Computed values

Compound & Symmetry & Functional & Remark & Theoretical electronic band gap [eV] & experiment \\
\hline
Rb$_4$Y$_3$BiO$_8$ & P6$_3$/mmc, No. 194 & HSE & - & 3.8 & - \\
rhombohedral TlCO₃ & No. 148 & HSE & - & 3.0 & - \\
Li$_2$HfTeO$_6$ & R$\bar{3}$, No. 148 & r²SCAN & - & 3.9 & Li2HfTeO6 (R3): band gap 3.98 eV (powder) \\
CmHf$_6$N$_9$ & R$\bar{3}$, No. 148 & r²SCAN & - & 1.9 & - \\
Hf$_3$Se$_2$S$_4$ & C2/m, No. 12 & HSE & - & 1.7 & - \\
Zr$_5$Nb$_3$N$_8$ & Im$\bar{3}$m, No. 229 & r²SCAN & - & 0.0 & - \\
LiCuBeSnS$_4$ & I$\bar{4}$, No. 82 & HSE & - & 2.6 & - \\
Na$_3$AlTe$_3$ & Pnma, No. 62 & HSE & - & 1.9 & - \\
UW$_4$Te$_{11}$O$_{48}$ & P$\bar{1}$, No. 2 & r2SCANh & - & 3.3 & - \\
BaSr$_5$V$_2$O$_8$(AsO$_4$)$_2$ & P$\bar{1}$, No. 2 & HSE & - & 5.5 & - \\
BaBi$_2$Te$_4$ & Pnma, No. 62 & r2SCAN+rVV10 & - & 1.1 & - \\
Zn$_3$WN$_4$ & I$\bar{4}$2m, No. 121 & HSE & - & 3.3 & Zn3WN4 (Pmn21): band gap 4.0 eV (powder, diffuse reflectance) \\
orthorhombic ZrMo$_2$O$_8$ & - & HSE & - & 4.9 & - \\
rock-salt GaN & - & HSE & - & 1.9 & GaN (hexagonal, P63mc): band gap 3.4 eV \\
LiBiTeSe & R3m, No. 160 & HSE06 with spin-orbit coupling & - & 0.6 & - \\
BaDyCuTe$_3$ & Cmcm, No. 63 & HSE & 4f levels left out & 1.1 & - \\
BiVO4 & Pbcn & an optimally tuned hybrid with spin-orbit coupling & - & 3.7 & - \\
YbSiAs$_2$ & I$\bar{4}$2d, No. 122 & r²SCAN & - & 0.4 & - \\
LiTl$_{11}$Sr$_{12}$Br$_{24}$Cl$_{12}$ & Cm, No. 8 & HSE & - & 4.6 & - \\
Ca$_3$MoO$_6$ & R3, No. 146 & r²SCAN & - & 3.1 & - \\
Mn$_5$Al$_4$Bi & P4/nmm, No. 129 & r²SCAN & - & 0.0 & - \\
Ti$_7$O$_6$N$_2$ & Fm$\bar{3}$m, No. 225 & r²SCAN & - & 0.0 & - \\
LaBiO$_2$S & I4mm, No. 107 & evGW0 & - & 3.2 & - \\
BaZnAl$_4$Si$_2$ & R$\bar{3}$m, No. 166 & r²SCAN & - & 0.0 & - \\